Calculations on ferroelectric NNaO2 (biaxially strained by -3.6% in the (100) plane) with GGA-PBEsol yield a V/N of 13 Å^3/atom. When unstrained NNaO2 (Imm2) is measured, the volume is 13.92 Å³/atom (diffraction). With rSCAN, we obtain for gray tin (Sn) a ν_VRH of 0.255, an estimated Vickers hardness (empirical correlation) of 3.765 GPa, a longitudinal acoustic velocity (polycrystalline average) of 3.693 km s⁻¹, a shear sound speed (polycrystalline) of 2.119 km s⁻¹ and a θD from the mean sound velocity of 213.2 K. Experimentally, Sn (Fd-3m) has a Debye temperature of 210 K (gray, calorimetric, low-temperature limit). Experimentally, Sn (I41/amd) has a longitudinal speed of sound of 3.32 km/s (293 K, isotropic solid) and a transverse speed of sound of 1.67 km/s (298 K). Experimentally, Sn (body-centred tetragonal, I41/amd) has a Knoop hardness of 7 kgf/mm². Experimentally, Sn (tetragonal, I41/amd) has a Poisson's ratio of 0.33 (298 K). With DFT-LDA, we obtain for rutile GeO2 in P42/mnm a V/N of 9 Å^3/atom. When it is measured, the volume is 9.22 Å³/atom (diffraction). With GGA-PBE, we obtain for CHf in #194 (same cell size and shape as HfN) an average nearest-neighbour interatomic distance of 2.303 Å and a mean distance between the carbon site and the 6 closest atoms of 2.303 Å. Calculations on Mn2STe in #156 with GGA-PBEsol (remark: not the ground state) yield a softest optical mode frequency at q = 0 (negative if unstable) of 43.04 cm^-1. Calculations on Co2O4Si in #227 (nonmagnetic calculation) with GGA-PBE yield a density of states within about 0.4 eV of the Fermi energy of 1.047 states/eV per atom and an energy relative to the ferromagnetically initialized state of 837.6 meV per Co atom. Calculations on Cu2GeV in #123 with GGA-PBE yield a V/N of 13 Å^3/atom. With GGA-PBEsol, we obtain for HfN4Zr3 in #187 (biaxially strained by -1.5% in the (0001) plane) (remark: doubtful: the k-mesh, or the interpolation on it, may be too coarse) a density of states within about 0.2 eV of the Fermi energy of 0.291 states/eV per atom.